Within SCAN0, a Mg-on-Ga substitution in InGa₂As₂Sb (No. 119) (site fraction 1/10) (remark: doubtful) is found to have a net spin magnetisation per cell of 1 Bohr magnetons.
Within HSEsol, the (10-10) surface of MgYAl (P63/mmc) (17.4 Å film) is found to have a calculated bandgap energy of 0.00 eV.
A neutral Au-on-Zn antisite in La8AuZn2 (P-1) (33-atom cell, from the pure elements) was studied in GGA-PBEsol, where its E_form equals -1.00 eV.
Within HSE, an In-on-Ge substitution in YMnGeO₅ (No. 2) (site fraction 1/4) is found to have an a-axis length of 5.435 Å, a cell parameter along the b axis of 5.764 Å, a c of 6.946 Å, an average of the 4 shortest interatomic distances from the doping site of 2.033 Å and a per-atom volume change ΔV/V_0 of 0.699 %.
Within HSE, the (112̄0) facet of Cd₂HgO₃ (No. 166) (3.4 Å thick film) is found to have a surface energy σ of 0.42 J/m2.
The (100) facet of Pd₈As₂P (No. 12) (6.7 Å thick film) was studied in GGA-PBEsol, where its density of states within about 0.2 eV of the Fermi energy equals 0.445 states/eV per atom.
HfRhCuZn (No. 216) was studied in GGA-PBEsol, where its lowest q = 0 optical phonon frequency ν_opt (minus sign if imaginary) equals 129.6 cm-1.
Within GGA-PBEsol, Ba2Pd6BAs (R-3m) is found to have a density of states within about 0.4 eV of the Fermi energy of 0.506 states/eV per atom.
Within TASK, the (110) surface of MgSbSe2Br (C2/m) (11.3 Å film) is found to have an ionization potential (IP) of 5.99 eV.
Within MS1, the (001) facet of NbNi₂ (No. 139) (3.9 Å thick film) is found to have a surface energy σ of 2.63 J/m2.
A 2D slab of Sb₂Se₂S was studied in GGA-PBEsol (remark: doubtful), where its ionization potential (IP) equals 5.34 eV.
Within HSE, a Pb-on-Na substitution (site 1 of 2) in Na₂LiTlCl₆ (No. 146) (site fraction 1/6) is found to have a calculated maximum bandgap in the neighbourhood of the Fermi energy of 2.066 eV, a calculated HOMO-LUMO energy gap ΔE_HL of 0.983 eV, a net spin magnetisation per cell of 1 Bohr magnetons and a highest spin moment of any atom of 0.331 Bohr magnetons.
The (010) facet of Ge₅S₂SeTe₂ (No. 8) (7.9 Å thick film) was studied in HSE, where its electron affinity equals 4.21 eV.
Within r²SCAN, a neutral C interstitial defect in MoZn₃ (No. 221) (calculated in a cell of 32 atoms) is found to have a density of states within about 0.4 eV of the Fermi energy of 0.264 states/eV per atom.
A Hf-on-Zr substitution in NaZr₂AsTe₂ (No. 166) (site fraction 1/8) was studied in r²SCAN, where its substitutional energy equals 0.42 eV.
In the lab, undoped CuBS2 (I-42d) shows a band gap of 3.61 eV (powder, UV-Vis diffuse reflectance). A Sb-on-Cu substitution in chalcopyrite CuBS₂ (site fraction 1/8) was studied in GW (G0W0 from r²SCAN) (remark: doubtful), where its calculated maximum bandgap in the neighbourhood of the Fermi energy equals 0.761 eV.
A neutral H interstitial defect in Sr₃CuSn₃ (No. 2) (calculated in a cell of 28 atoms) was studied in r²SCAN, where its density of states within about 0.4 eV of the Fermi energy equals 0.350 states/eV per atom.
Within HSE03, the (100) facet of In₅PAs₂Sb₂ (No. 119) (6.6 Å thick film) is found to have a calculated bandgap energy of 0.51 eV.
Within TM, a (110) slab of Nb₄VC₅ (~9 Å slab cut parallel to the {321} planes of the cubic parent structure) is found to have a density of states within about 0.2 eV of the Fermi energy of 0.443 states/eV per atom.
Within r²SCAN, a Ga-on-In substitution (14-fold site) in Ca₄MgIn₃ (No. 166) (site fraction 1/12) is found to have an a-axis length of 5.433 Å, a c of 26.71 Å, an average of the 14 shortest interatomic distances from the doping site of 3.532 Å and a per-atom volume change ΔV/V_0 of -0.970 %.
Within GGA-PBEsol, the (110) surface of MgRuCoGe (F-43m) (18.8 Å film) is found to have a surface energy σ of 1.76 J/m2.
Within HSE, the (010) facet of MgCd₄SeTe₄ (No. 8) (6.8 Å thick film) is found to have a surface energy σ of 0.29 J/m2.
luzonite Cu₃AsS₄ was studied in TM, where its density of states within about 0.4 eV of the Fermi energy equals 0.204 states/eV per atom.
Within r²SCAN+rVV10, a neutral Cl-site vacancy (site 2 of 2) in Cs₂NiCl₅ (No. 107) (calculated in a cell of 32 atoms) is found to have a net spin magnetisation per cell of 5 Bohr magnetons and a highest spin moment of any atom of 1.578 Bohr magnetons.
Within LAK, Na₂Sb₂Se₃S (No. 6) is found to have an E_onset (α = 10 μm⁻¹) of 2.080 eV, a reflectance at 589 nm of 35.73 %, a real part of the complex refractive index at 589 nm of 3.910, a 589 nm extinction coefficient of 0.475, a real part of the complex refractive index at 193 nm of 0.919 and a 193 nm extinction coefficient of 1.982.
A Cl-on-Se substitution (site 2 of 2) in NaCrSe₂ (No. 160) (site fraction 1/14) was studied in SevenNet-0 (machine-learned potential), where its substitutional energy equals -0.61 eV.
Within GGA-PBEsol, a (100) slab of SrAg₂GaS₄ (around 10 Å in thickness, indices relative to the ordered structure's axes, outermost S exchanged for Te) is found to have a density of states within about 0.2 eV of the Fermi energy of 0.521 states/eV per atom.
The (001) facet of RbTlAu₂I₄ (No. 23) (4.3 Å thick film) was studied in optB88-vdW, where its electron affinity equals 2.38 eV.
When AuIn (phase not stated) is measured, the formation enthalpy is -10.8 kcal/mol (298.15 K). AuIn (P63/mmc) was studied in r²SCAN, where its E_form equals -0.28 eV/atom.
A Pb-on-Al substitution in Ti₂AlC MAX phase (25% Pb doping) was studied in r²SCAN, where its a-axis length equals 3.098 Å, its c equals 13.75 Å, its average of the 12 shortest interatomic distances from the doping site equals 3.059 Å and its per-atom volume change ΔV/V_0 equals 3.118 %.
ScZr₂In₃ (No. 65) was studied in GGA-PBEsol, where its lowest q = 0 optical phonon frequency ν_opt (minus sign if imaginary) equals 107.0 cm-1.
A (001) slab of Na₂TiO₃ (thickness ≈ 8 Å, Li substituted for the outermost Na) was studied in r²SCAN, where its calculated direct gap E_g,dir equals 4.002 eV.